Simulation summary

YPtGa in Pnma by r²SCAN -> atomic volume 19 Å^3/atom
CuGeAsTe in I212121 by r2SCAN+rVV10 -> atomic volume 24 Å^3/atom
ordered Hf0.5Zr0.5Rh in Fm-3m by r²SCAN -> atomic volume 17 Å^3/atom
CsTb2Ag3Se5 in Cmcm by r2SCAN+rVV10 -> atomic volume 26 Å^3/atom [experiment: volume 26.14 Å³/atom (diffraction)]
AgTa3O8 in Ibam by HSE -> atomic volume 11 Å^3/atom
TlFe(BO3)2 in R-3 by r2SCAN+U -> atomic volume 10 Å^3/atom
Cs2HgCl2F2 in I4/mmm by r2SCAN+rVV10 -> atomic volume 27 Å^3/atom
TaSb3O7 in C2221 by HSE -> atomic volume 15 Å^3/atom
Si2BSb in I-42d by r²SCAN -> atomic volume 18 Å^3/atom
vanadium dioxide(B) by r2SCAN+U+rVV10 -> atomic volume 11 Å^3/atom [experiment: volume 11.42 Å³/atom (diffraction)]
Zr2N in P42/mnm by r2SCAN+rVV10 -> atomic volume 16 Å^3/atom
BaPtSi2 in Pmmn by revTPSS -> atomic volume 22 Å^3/atom
Lu7Fe2Te2 in Imm2, non-spin-polarized by r²SCAN -> atomic volume 24 Å^3/atom
HgCdOSe in Pca21 by r2SCAN+rVV10 -> atomic volume 21 Å^3/atom
orthorhombic Y3Ge5 by GGA-PBEsol -> atomic volume 21 Å^3/atom
SiTe (silicon monotelluride) in C2/m by r2SCAN+rVV10 -> atomic volume 31 Å^3/atom
Rb3Na in P63/mmc by r2SCAN+rVV10 -> atomic volume 75 Å^3/atom
SrGa2O4 (strontium gallate) in Pnma by r²SCAN -> atomic volume 11 Å^3/atom [experiment: SrGa2O4 (P21/c): volume 14.42 Å³/atom (diffraction)]
Li4Mn3Ti5O16 in Pm by r2SCAN+U -> atomic volume 11 Å^3/atom
CuIn3P2Te2 in P-4m2 by HSE -> atomic volume 28 Å^3/atom
Sc5As4Se in Immm by r²SCAN -> atomic volume 20 Å^3/atom
P4O6 (phosphorus trioxide) in P21/m by r2SCAN+rVV10 -> atomic volume 15 Å^3/atom [experiment: volume 16.60 Å³/atom (diffraction)]
PrZnAl in C2/m by r²SCAN -> atomic volume 22 Å^3/atom
CuHf6N4 in R-3m by r²SCAN -> atomic volume 14 Å^3/atom
CsCl-type ScAl by r2SCAN+rVV10 -> atomic volume 19 Å^3/atom
RhZn in Pm-3m by MS2 -> atomic volume 13 Å^3/atom
Ba24Zr5VO36 in P-1 by r²SCAN -> atomic volume 18 Å^3/atom
Rb2In4O7 in P-31m by r²SCAN -> atomic volume 16 Å^3/atom
Sc4Pd2In5 in P2/m by r²SCAN -> atomic volume 21 Å^3/atom
AgCuCdSiTeSe3 in P1 by r2SCAN+rVV10 -> atomic volume 25 Å^3/atom
TiAu2 in I4/mmm by r²SCAN -> atomic volume 17 Å^3/atom [experiment: volume 16.74 Å³/atom (diffraction)]
Hf4PdAg in P4/mmm by GGA-PBEsol -> atomic volume 19 Å^3/atom